Simulation summary

HSE06+D3(BJ) gives trigonal In₂H₂IBr₃ [P3m1, #156] (cell parameters taken from Sc₂H₂IBr₃) a theoretical Eg of 0.00 eV.

SevenNet-0 (machine-learned potential) gives Nb3Rh [Pm-3n] a ΔHf of -0.28 eV/atom.

DFT-r2SCAN predicts that Ni3Si [Fm-3m] has a lowest optical-branch frequency at the BZ center (negative for an imaginary mode) of 200.7 cm^-1.

vdW-DF3-opt1 predicts that rhombohedral IrLaH₆ [R3̄m, #166] (under biaxial strain of +1.2% in the (112̄0) plane) has a cell volume per atom of 9.3 A^3/atom.

DFT-PBEsol gives trigonal dicesium hexachloroplutonate [P3̄m1, #164] a magnetic moment of 0.44 μB/atom.

TM gives cubic GaIrRuTi [F4̄3m, #216] a cell volume per atom of 13.9 A^3/atom.

rVV10 predicts that trigonal PtWTa₂Se₈ [P3m1, #156] has an elastic stiffness constant C33 of 49.80 GPa, an elastic stiffness constant C44 of 8.14 GPa and a polycrystalline Poisson's ratio ν (Hill average) of 0.287.

rVV10 gives monoclinic VMoS₄ [P2/m, #10] a ΔHf of -0.85 eV/atom.

SevenNet-l3i5 (machine-learned potential) predicts that trigonal SnGaIO₆ [P312, #149] (remark: without LO-TO splitting) has a highest phonon wavenumber at q = 0 (without LO–TO splitting) of 610 cm^-1.

DFT (LDA) predicts that NaIrTe2 [P-3m1] has a theoretical Eg of 0.52 eV.

DFT-HSE06 predicts that Cu3Au-type Ir₃Ti (remark: without LO-TO splitting) has a highest phonon wavenumber at q = 0 (without LO–TO splitting) of 205 cm^-1.

DFT-PBEsol gives orthorhombic HfSr₂O₄ [Pbam, #55] (under biaxial strain of +3% in the (001) plane) a cell volume per atom of 15.2 A^3/atom.

MACE-MPA-0 (machine-learned potential) gives RbCeS2 [R-3m] (+1.2% uniaxial strain along [1-100]) a cell volume per atom of 30.2 A^3/atom. Measurements on unstrained RbCeS2 (R-3m) find a volume of 29.77 Å³/atom (293 K, diffraction).

DFT (LDA) predicts that trigonal PbCdSSe [P3m1, #156] has a theoretical minimum direct energy gap of 1.142 eV.

DFT-r2SCAN gives cubic Au₅Ca [F4̄3m, #216] (cell parameters taken from SrAu₅) an avg. NN distance rNN of 2.947 Å and a Ca-site bond length averaged over the 16 nearest neighbours of 3.310 Å.

DFT-r2SCAN predicts that orthorhombic SnAuSb₂ [Cmmm, #65] (at 1 GPa) (remark: without LO-TO splitting) has a highest phonon wavenumber at q = 0 (without LO–TO splitting) of 133 cm^-1.